Compound, Space group, System, lab value, Theory, Remark, CBM depth below vacuum [eV]
(11-20)-oriented OPYZn surface, No. 166, film thickness 7.7 Å, -, DFT (PBE), -, 2.48
(001)-oriented GeSi2 surface, No. 15, H-terminated 16.2 Å slab, -, BLYP, -, 3.53
(111)-oriented cubic F2Sr surface, -, film thickness 13.3 Å, -, DFT (PBEsol), -, 1.25
CdHg2Zn2Te5, Cm, "(010) surface, 6.6 Å film", -, DFT (PBE), -, 3.28
(11-20)-oriented Al2GaP3 surface, No. 156, film thickness 9.7 Å, -, DFT (r2SCAN), -, 4.49
CdHgSe2, P3m1, "(11-20) surface, 6.6 Å film", -, DFT (PBE), -, 4.38
(110)-oriented zinc-blende CdTe surface, -, film thickness 9.2 Å, CdTe (F-43m): electron affinity 4.5 eV (300 K), DFT (PBEsol), -, 3.83
(100)-oriented BiNbO8Si2 surface, No. 119, film thickness 6.8 Å, -, DFT (PBEsol), -, 4.47
Mg4I3Br5, -, "S substituting for I (site 2 of 3) in a sheet, 11.1% S", -, DFT-LDA, -, 6.21
(110)-oriented B1 HLi surface, -, film thickness 18.3 Å, -, PBE+D3, -, 1.38
(11-20)-oriented ordered In0.25Ga0.5Al0.25Sb surface, No. 156, film thickness 11.0 Å, -, DFT (PBEsol), -, 3.93
(010)-oriented Li2NbO6Sb surface, No. 38, film thickness 10.0 Å, -, PW91, -, 6.23
Sb2Te3, No. 166, "two-dimensional (2D) nanosheet, 2 monolayers", -, r2SCAN+D3(BJ), -, 4.16
MgO, -, "thin (110)-oriented layer, thickness ≈ 7 Å, Zn substituted for the outermost Mg", -, RPBE, -, 4.49
(010)-oriented Bi3SbSeTe5 surface, No. 8, film thickness 8.6 Å, -, HSE06+D3(BJ), -, 4.01
GeS, -, "S_Ge^× center in a sheet, 32-atom host supercell", -, HSE03, doubtful, 3.28
Pb4SO3, -, sheet, -, DFT (PBE), -, 2.63
(010)-oriented AsGaIn2Sb2 surface, No. 44, film thickness 13.5 Å, -, hybrid DFT (HSE06), -, 4.30
(11-20)-oriented Cd3SSeTe surface, No. 156, film thickness 6.6 Å, -, PBEsol+D3(BJ), -, 4.18
(11-20)-oriented GeN2Zn surface, No. 160, film thickness 9.7 Å, -, DFT (PBE), -, 5.10
α-GeSe, -, "two-dimensional (2D) nanosheet, 3 monolayers", GeSe (Pnma): electron affinity 4.27 eV (ionisation energy less the band gap), rev-vdW-DF2, -, 3.84
(100)-oriented ordered SrHf0.5Zr0.5O3 surface, No. 87, film thickness 5.7 Å, -, optB88-vdW, -, 1.30
tetradymite (Bi2STe2), No. 166, "two-dimensional (2D) nanosheet, 2 monolayers", -, r2SCAN+D3(BJ), -, 4.51
Ga2SeS, R3m, "sheet, 2 layers", -, HSE06@PBE, doubtful, 3.43
(11-20)-oriented ordered LiCl0.75Br0.25 surface, No. 166, film thickness 5.6 Å, -, DFT (PBEsol), -, 1.45
(010)-oriented ordered In0.75Ga0.25N surface, No. 8, film thickness 7.0 Å, -, PBEsol+D3(BJ), -, 4.68
WSSe, -, sheet, -, DFT (PBEsol), doubtful, 4.00
(11-20)-oriented ordered Sn0.25Si0.25Ge0.5 surface, No. 160, H-terminated 8.3 Å slab, -, rev-vdW-DF2, -, 3.85
(11-20)-oriented BiKS2 surface, No. 166, film thickness 6.1 Å, -, RPBE, -, 3.21
Pb4SnTe5, R-3m, "(11-20) surface, 9.1 Å film", -, hybrid DFT (HSE06), -, 3.71
α-OSn, -, "two-dimensional (2D) nanosheet, 5 monolayers", "OSn (P4/nmm): electron affinity 3.8 eV (printed film about 4 nm thick, UPS)", r2SCAN+D3(BJ), -, 4.02
alpha-LiAlO2, R-3m, "(11-20) surface, 7.1 Å film", -, DFT (PBEsol), -, 2.47